We ran r2SCAN meta-GGA on Mn2NiMoO6 in R3 (at 6 GPa) (remark: doubtful) and found that its net moment is 0.80 μB/atom.
We ran DFT (PBEsol) on A15 PtMo3 in Pm-3n (-1% (001) biaxial strain) and found that its volume is 15.0 Å³/atom. Experiment gives unstrained PtMo3 (Pm-3n) a volume of 15.50 Å³/atom (diffraction).
We ran HSE06+BSE on α-PbO in P4/nmm and found that its refractive index at 589 nm with excitons is 2.966. Measurements on it find a refractive index of 2.61 (litharge, average index).
We ran CHGNet 0.3.0 (machine-learned potential) on PtSn4-type Sn4Ir (-1.2% (010) biaxial strain) and found that its volume is 24.0 Å³/atom. In the lab, unstrained Sn4Ir (I41/acd) shows a volume of 22.66 Å³/atom (diffraction).
When Ta2CaK2O7 in I4/mmm is calculated with HSE06 hybrid DFT, the mean electron mass is 0.45 m_e.
We ran r2SCAN meta-GGA on Ti6O in P-31m (-2.4% (11-20) biaxial strain) (remark: doubtful) and found that its energy relative to the unstrained cell is 14.36 meV/atom.
When CoFeSi in P63/mmc is calculated with MACE-MPA-0 (machine-learned potential), the shear modulus (Hill average) is 68.90 GPa, the Young's modulus (Hill average) is 186.9 GPa, the elastic constant C11 is 359.6 GPa, the elastic constant C12 is 212.2 GPa, the elastic constant C13 is 123.0 GPa and the elastic constant C33 is 331.8 GPa.
We ran r2SCAN meta-GGA on CoFeLa2O6 in R-3 (uniaxially strained by -1.5% along [0001]) and found that its mean transverse strain is 0.412 %.
When InSc2S in R-3m is calculated with HSE06 hybrid DFT, the elastic constant C13 is 62.80 GPa, the elastic constant C33 is 143.1 GPa, the elastic constant C44 is 61.16 GPa, the Poisson's ratio (Hill average) is 0.251, the longitudinal speed of sound in a polycrystal is 5.583 km/s and the transverse speed of sound in a polycrystal is 3.220 km/s.
We ran PBE+U on CuHf2Gd8Sb5 in I422 and found that its volume is 26.2 Å³/atom.
We ran r2SCAN meta-GGA on NiGe2 in Cmce (-1% biaxial strain in the (010) plane) and found that its longest distance from Ge to its first shell of neighbours is 3.079 Å and its strain normal to the (010) plane is 0.740 %.
We ran WC on Mo3Co4Ni5 in P4/mmm (-2.25% uniaxial strain along [110], other dimensions held) and found that its density of states within about 0.4 eV of the Fermi level is 1.256 states/eV per atom.
When C2N2 in Pbca is calculated with G0W0+BSE, the binding energy of the lowest direct exciton is 4.013 eV, the energy of the lowest bright exciton is 6.441 eV and the refractive index at 589 nm with excitons is 1.531. Measurements on C2N2 (Pbca) find a refractive index of 1.462 (film, at 670 nm, 100 K, two-laser interferometry).
We ran HSE06 hybrid DFT on NiNaO2 in P2/c (lattice fixed to that of NaMnO2) and found that its net moment is 0.00 μB/atom.
When CdI2-type SnSe2 (+0.75% (10-10) biaxial strain) is calculated with rev-vdW-DF2, the energy relative to the unstrained cell is 0.582 meV/atom and the mean in-plane stress, positive in tension is 0.501 GPa.
We ran AM05 on ZnRh4Sc3 in R-3m and found that its density of states within about 0.2 eV of the Fermi level is 0.298 states/eV per atom.
When TlTi2BaO6 in Cm is calculated with DFT (PBEsol), the density of states within about 0.2 eV of the Fermi level is 0.431 states/eV per atom.
We ran DFT (PBEsol) on CsNa2TaSe3O in Cm (at 3 GPa) and found that its mean electron mass is 1.49 m_e.
We ran DFT (PBEsol) on W2RuCo5 in Amm2 (+1.5% uniaxial strain along [010]) and found that its density of states within about 0.2 eV of the Fermi level is 0.900 states/eV per atom, its energy relative to the unstrained cell is 3.392 meV/atom and its uniaxial stress, positive in tension is 6.057 GPa.
When WOBr2I2 in P1 is calculated with HSE06 hybrid DFT (remark: doubtful: it includes the strain energy of another functional's geometry), the energy of formation is -0.76 eV/atom.
When Ga2Co21B6 in Fm-3m (at a pressure of 2 GPa) is calculated with DFT (PBEsol), the volume is 9.5 Å³/atom.
We ran HSE12s on Hf4Fe4Cu2Rh2AlIn3 in Fmm2 (+1% biaxial strain in the (001) plane, other dimensions held) (remark: doubtful) and found that its largest spin moment on one atom is 2.930 μB.
We ran HSE06 hybrid DFT on ZnCuCsSe2 in Cmme and found that its mean electron mass is 0.26 m_e.
We ran PBEsol+U on SrBiFeNbO6 in R3 (-1.5% biaxial strain in the (0001) plane) and found that its largest spin moment on one atom is 3.784 μB.